First-principles data

Crystal  Theory  Remark  Highest zone-center phonon [cm-1]  measured
NaCl-type lithium iodide  PBE  without LO-TO splitting  117  LiI (Fm-3m): highest zone-centre phonon 144 cm⁻¹ (film, far-infrared transmission)